DFT results

According to r²SCAN, a neutral Nb vacancy in Ba2TiNbO6 (Fm-3m) (40-atom cell) has a density of states within about 0.4 eV of the Fermi energy of 0.214 states/eV per atom.

At the LDA level, an atomically thin sheet of ZnSbI (Cmcm, orthorhombic) (thickness of 2 layers) shows a valence band maximum below the vacuum level of 4.97 eV.

According to r2SCAN+D3(BJ), the Hg_Cu defect (site 1 of 2) in enargite-type copper selenophosphate (1 out of 12) has a calculated highest occupied to lowest unoccupied eigenvalue gap of 0.000 eV.

According to r²SCAN, MgLaNiAl(110) (Cmc2₁, orthorhombic) (film thickness 11.9 Å) has a ⟨d_NN⟩ of 2.550 Å, a z_max − z_min of the slab's atomic positions of 11.14 Å and a shortest interatomic contact of 2.418 Å.

In the lab, Mg0.25Zn0.75O (alloy, P63mc) shows a band gap of 3.83 eV (film, optical absorption). At the r2SCAN0 level, the V_O⁰ defect (next to 2 Mg and 4 Zn) in ordered Mg₀.₂₅Zn₀.₇₅O (I4/mmm, tetragonal) (40 atoms per supercell) shows a calculated width of the largest electronic gap close to E_F of 3.371 eV and a calculated highest occupied to lowest unoccupied eigenvalue gap of 3.371 eV.

At the HSE06+D3(BJ) level, ordered SnS₀.₅Se₁.₅ (P1, triclinic) shows a calculated width of the largest electronic gap close to E_F of 1.351 eV and a calculated highest occupied to lowest unoccupied eigenvalue gap of 1.351 eV.

At the MS-PBEl level, the (110) surface of ThNiSi (I41md) (10.0 Å film) (remark: doubtful: it includes the strain energy of another functional's geometry) shows an E_surf of 1.55 J/m².

At the r2SCAN+rVV10 level, WRu₃CoSi₅(110) (P4mm, tetragonal) (film thickness 8.2 Å) shows a density of states within about 0.2 eV of the Fermi energy of 0.480 states/eV per atom.

At the PET-MAD-S 1.6 (machine-learned potential) level, InGaAsSb (Pmm2, orthorhombic) shows a max. Γ phonon freq. (computed cell) of 225.6 cm⁻¹ and an energy of mixing ΔE_mix (reference states: Ga₂AsSb and In₂AsSb, both in space group P4̄m2) of 18.58 meV/atom.

According to PET-MAD-S 1.6 (machine-learned potential), CaZnSn (F4̄3m, cubic) (remark: without LO-TO splitting) has a highest optical phonon frequency at Γ of 198 cm⁻¹.

According to GGA-PBEsol, a (100)-oriented film of Mo₂CoB₂ (≈11 Å thick, Co → Fe substitution at the outermost Co sites) has a net magnetic moment μ of 0.13 μ_B/atom.

At the r²SCAN level, the B_Si defect in post-perovskite magnesium metasilicate (1 out of 12) shows an a of 2.684 Å, a b of 9.141 Å, a unit-cell edge length c of 6.702 Å, a mean dopant–neighbour distance over the 6 closest atoms of 1.961 Å and a per-atom volume change ΔV/V_0 of 1.201 %.

At the r2SCAN+D3(BJ) level, Sc₆SiGe₂Br₆ (C2/m, monoclinic) shows an average distance between Ge and its 6 nearest neighbours of 2.690 Å and an average distance between Si and its 6 nearest neighbours of 2.681 Å.

At the SevenNet-l3i5 (machine-learned potential) level, Sr4RhPt (C2/c) shows a minimum optical phonon frequency ω_min at the Γ point (imaginary modes negative) of 41.57 cm⁻¹.

At the r2SCAN+D3(BJ) level, tin arsenide(101̄0) (P6₃/mmc, hexagonal) (film thickness 10.3 Å) shows a workfunction of 4.86 eV.

According to r²SCAN, CuZn₂Al(100) (I4/mmm, tetragonal) (film thickness 3.8 Å) has a workfunction of 4.20 eV.

According to r²SCAN, In₂HfSiO₇(010) (Cm, monoclinic) (film thickness 4.4 Å) has a CBM depth below vacuum of 3.87 eV.

At the HSE level, Y3As2PO12 (C222) shows a calculated VBM–CBM gap of 5.93 eV.

According to HSE12s, Ta₂Mo₃(001) (P4/mmm, tetragonal) (film thickness 8.0 Å) has a workfunction of 3.72 eV.

According to r²SCAN, Pt substituting for Hg in β-HgS (F-43m) (1 in 16) has an a of 5.901 Å, a mean dopant–neighbour distance over the 4 closest atoms of 2.357 Å and a per-atom volume change ΔV/V_0 of -1.370 %.

At the r²SCAN level, FePd₈(110) (I4/mmm, tetragonal) (film thickness 11.6 Å) shows a ⟨d_NN⟩ of 2.685 Å, a z_max − z_min of the slab's atomic positions of 9.601 Å and a shortest interatomic contact of 2.660 Å.

At the r2SCAN+SOC level, the (010) surface of NbSi2C3 (Imm2) (9.7 Å film) shows a workfunction of 5.51 eV.

According to r²SCAN, lithium sulfide(112̄0) (P6₃/mmc, hexagonal) (film thickness 7.8 Å) has an E_surf of 0.52 J/m².

At the PET-OMat-S (machine-learned potential) level, the Fe_Si defect in hexagonal pentaniobium trisilicide (1 out of 12) shows an energy of substitution of 1.63 eV.